Calculated properties

compound & symmetry & case & theory & remark & result & experiment \\
\hline
magnesium gallate & Pnma, no. 62 & - & DFT (PBEsol) & - & volume 10 Å³/atom & - \\
CsInMo2O8 & P-3m1 & +1.2% uniaxial strain along [11-20] & r2SCAN meta-GGA & doubtful & electron effective mass 2.84 m_e & - \\
LiGaCl3Br & P1 & - & PBEsol+D3(BJ) & doubtful: it includes the strain energy of another functional's geometry & formation energy -1.4 eV/atom & - \\
Li$_{2}$MnTeO$_{6}$ & R3, no. 146 & spins 120° spiral & DFT (PBEsol) & - & theoretical band gap 1.0 eV & - \\
BiSb$_{3}$SeTe$_{5}$ & - & two-dimensional structure & DFT-LDA & - & theoretical smallest direct gap 1.056 eV & - \\
Mg$_{3}$P$_{2}$O$_{8}$ & Cmce, no. 64 & -2% biaxial strain in the (001) plane & r2SCAN meta-GGA & doubtful & hole mass (harmonic mean over directions) 2.375 m_e & - \\
Rh & Fm-3m & +1% biaxial strain in the (110) plane & DFT (PBEsol) & - & volume 14 Å³/atom & unstrained Rh (Fm-3m): volume = 13.75 Å³/atom (diffraction) \\
Nb$_{4}$Zn$_{3}$ & P6/mmm, no. 191 & - & PET-OMAD-S (machine-learned potential) & - & shear modulus (Hill average) 80.26 GPa; Young's modulus (Hill average) 204.8 GPa; elastic constant C11 250.6 GPa; elastic constant C12 112.2 GPa; elastic constant C13 85.85 GPa; elastic constant C33 301.0 GPa & - \\
Nb$_{3}$CoBi & P2$_{1}$/m, no. 11 & - & PET-OMat-S (machine-learned potential) & without LO-TO splitting & highest zone-center phonon 334 cm-1 & - \\
Pb$_{2}$Hg$_{2}$SeTe$_{3}$ & Cm, no. 8 & - & HLE16 & - & theoretical smallest direct gap 0.709 eV & - \\
BaCaAg2Te2F2 & P4mm & - & DFT (PBEsol) & - & electron effective mass 0.22 m_e & - \\
rock salt scandium monoselenide & Fm$\bar{3}$m, no. 225 & -1.5% biaxial strain in the (111) plane & SevenNet-0 (machine-learned potential) & - & energy relative to the unstrained cell 1.972 meV/atom; mean in-plane stress, positive in tension -1.013 GPa & - \\
RhNi3Cu4 & I4/mmm & at 15 GPa & GAM & - & magnetic moment 0.2 μB/atom & - \\
Se & C2/m & - & r2SCAN+D3(BJ) & doubtful & lattice constant a 5.235 Å; lattice constant c 4.069 Å & - \\
LaCdPS & R$\bar{3}$m, no. 166 & - & r2SCAN meta-GGA & - & hole mass (harmonic mean over directions) 1.698 m_e & - \\
SrAuSeF & P4/nmm, no. 129 & - & PET-MAD-S 1.6 (machine-learned potential) & - & formation energy -2.1 eV/atom & - \\
MgSc$_{2}$SnO$_{6}$ & P$\bar{6}$m2, no. 187 & - & DFT (PBEsol) & - & theoretical smallest direct gap 1.330 eV & - \\
CoCu$_{8}$ & I4/mmm, no. 139 & - & r2SCAN meta-GGA & - & density of states within about 0.2 eV of the Fermi level 0.322 states/eV per atom; spin polarisation near the Fermi level -9.82 %; largest spin moment on one atom 1.836 μB & - \\
Sc$_{2}$PAs & R$\bar{3}$m, no. 166 & - & MACE-MPA-0 (machine-learned potential) & - & shear modulus (Hill average) 63.22 GPa; Young's modulus (Hill average) 154.1 GPa; elastic constant C11 169.6 GPa; elastic constant C12 43.61 GPa; elastic constant C13 57.95 GPa; elastic constant C33 163.4 GPa & - \\
Pt$_{7}$Co & I4/mmm, no. 139 & - & DFT-LDA & not the ground state & volume 14 Å³/atom & - \\
AlCu$_{6}$ & C2/m, no. 12 & - & r2SCAN meta-GGA & - & density of states within about 0.2 eV of the Fermi level 0.284 states/eV per atom & - \\
SrZn$_{5}$P$_{4}$ & P$\bar{3}$m1, no. 164 & - & HSE06 hybrid DFT & doubtful & theoretical smallest direct gap 1.432 eV & - \\
Ag$_{2}$I$_{4}$BrCl & Pm, no. 6 & - & HSE06 hybrid DFT & - & theoretical band gap 2.4 eV & - \\
Mo5Cr & C2/m & +1% uniaxial strain along [010] & r2SCAN meta-GGA & - & volume 15 Å³/atom & - \\
K$_{4}$Na$_{2}$SbBi & P$\bar{6}$m2, no. 187 & -2.4% uniaxial strain along [1-100] & evGW0@r2SCAN & - & theoretical band gap 0.9 eV & - \\
C$_{10}$H$_{8}$Cl$_{2}$F$_{2}$N$_{2}$Pt & P$\bar{1}$, no. 2 & at 1 GPa & HSE06+D3(BJ) & doubtful & hole mass (harmonic mean over directions) 6.995 m_e & - \\
TaMo$_{3}$Se$_{6}$Te$_{2}$ & Cm, no. 8 & - & rev-vdW-DF2 & - & volume 22 Å³/atom & - \\
cubic PbTiO3 & Pm-3m & - & RS-DDH & - & theoretical smallest direct gap 2.574 eV; median energy of the optical transitions 6.428 eV & - \\
Ba2LaTaO6 & R-3 & - & MACE-MPA-0 (machine-learned potential) & doubtful: the cell is unstable against strain in DFT & elastic constant C11 147.3 GPa; elastic constant C12 152.9 GPa; elastic constant C13 86.75 GPa; elastic constant C33 178.4 GPa; elastic constant C44 -16.13 GPa & - \\
Cd$_{3}$Zn$_{2}$Se$_{3}$Te$_{2}$ & Cm, no. 8 & - & HSE06 hybrid DFT & - & theoretical smallest direct gap 1.344 eV & - \\
CH$_{7}$F$_{5}$N$_{6}$O$_{2}$S & P$\bar{1}$, no. 2 & at 2 GPa & CHGNet 0.3.0+D3(BJ) (machine-learned potential) & doubtful: it relaxed to a cell whose proportions differ from the given one's by over 8%; without LO-TO splitting & highest zone-center phonon 3549 cm-1 & - \\
TaW$_{2}$ & Fd$\bar{3}$m, no. 227 & - & optB88-vdW & - & formation energy 0.1 eV/atom & - \\